DFT results

Crystal, Space group, System, expt., Theory, Remark, Result
reidite (ZrSiO4), I41/a, -, "ZrSiO4 (zircon): refractive index = 1.923 (at 589 nm, birefringent)", HSE06+BSE, -, E_b^exc of the direct-exciton ground state 0.940 eV; energy of the lowest optically active exciton 5.140 eV; E_onset (α = 10 μm⁻¹) 5.015 eV; spectral reflectance at 589 nm 11.86 %; n at 589 nm 2.051
tetragonal VIr, -, -, -, SOGGA, -, density of electronic states g(E) within roughly 0.4 eV on either side of the Fermi level 1.051 states/eV per atom
hexagonal Sc2Co3Ir3B4, "P6/mmm, #191", "m/n superlattice, m = 2, n = 2", -, r2SCAN meta-GGA, -, atomic volume 11.7 Å^3/atom
cubic Mn2CoSn, "F-43m, #216", -, -, r2SCAN meta-GGA, doubtful: it includes the strain energy of another functional's geometry, formation energy 0.10 eV per atom
cubic ZrPtNiCd, "F-43m, #216", -, -, DFT (PBEsol), -, density 11.63 g/cm^3; mean nearest-neighbour (NN) spacing 2.768 angstrom; lattice parameter a 6.393 angstrom; Zr–neighbour distance averaged over the 12 closest atoms 2.911 angstrom
trigonal CdZn2Bi2, "P-3m1, #164", -, -, HSE06 hybrid DFT, -, computed band-gap energy 0.00 eV
tetragonal V5Pd, "P4/mmm, #123", -, -, r2SCAN meta-GGA, -, spectral reflectance at 589 nm 59.53 %; n at 193 nm 0.992
tetragonal NbGeO4, "P-42_1m, #113", "m/n superlattice, m = 2, n = 2", -, DFT (PBEsol), -, atomic volume 10.8 Å^3/atom
FeRuSi4, P4/mmm, 1 + 1 superlattice, -, DFT (PBEsol), -, spectral reflectance at 589 nm 43.59 %; n at 589 nm 3.906; 589 nm extinction coefficient 1.905; n at 193 nm 2.400; 193 nm extinction coefficient 2.975
tetragonal Ca2LiCdGa6, "P-4m2, #115", "m/n superlattice, m = 2, n = 2", -, DFT (PBEsol), -, density of electronic states g(E) within roughly 0.4 eV on either side of the Fermi level 0.297 states/eV per atom
orthorhombic VMoB3, "Amm2, #38", "m/n superlattice, m = 1, n = 1", -, SOGGA, -, formation energy -0.70 eV per atom
tetragonal Ta4WRu3, "P4/mmm, #123", -, -, DFT-LDA, -, computed band-gap energy 0.00 eV
Mn2CoRhZn4, P4/mmm, 2 + 2 superlattice, -, HSEsol, -, magnetic moment 1.25 μ_B/atom
tetragonal UOTe, "P4/nmm, #129", -, -, SevenNet-l3i5 (machine-learned potential), -, formation energy -2.03 eV per atom
orthorhombic ScTaIr2Sb2, "Pmn2_1, #31", -, -, HLE17, doubtful: the result may have an error that comes from the set-up or the analysis, m_h* (harmonic average over directions) 0.516 m0
Cr5Sn, Cmmm, -, -, r2SCAN meta-GGA, -, formation energy 0.42 eV per atom
tetragonal CeCuOS, "P4/nmm, #129", -, volume = 16.06 Å³/atom (diffraction), DFT (PBEsol), -, atomic volume 15.3 Å^3/atom
Cr3Sn, Pm-3n, -, -, rVV10, doubtful: it includes the strain energy of another functional's geometry, formation energy 0.32 eV per atom
trigonal Ca2Ni3CuSiGe, "P3m1, #156", "m/n superlattice, m = 1, n = 1", -, SevenNet-0 (machine-learned potential), -, atomic volume 17.7 Å^3/atom
orthorhombic Ni2Pd2Au, "Pmmm, #47", "m/n superlattice, m = 1, n = 1", -, EAM (force field), -, VRH shear modulus G 41.06 GPa; E_VRH 113.3 GPa; Hill-averaged Poisson ratio 0.380; longitudinal sound speed in the polycrystalline material 4.105 km s⁻¹; transverse sound velocity v_t of the polycrystalline aggregate 1.807 km s⁻¹; θ_D from the mean sound velocity 252.4 K
BiSbTe2Se2, C2/m, 2 + 2 superlattice, -, DFT (PBEsol), -, formation energy -0.16 eV per atom
wurtzite CdSe, "P6_3mc, #186", -, bulk modulus = 53 GPa, r2SCAN meta-GGA, -, bulk modulus B 52 GPa
tetragonal Ni2Al3, "I4/mmm, #139", -, -, PET-OMat-S (machine-learned potential), -, atomic volume 12.8 Å^3/atom
CsGdS2, R-3m, -, -, MACE-MPA-0+D3(BJ) (machine-learned potential), -, formation energy -1.98 eV per atom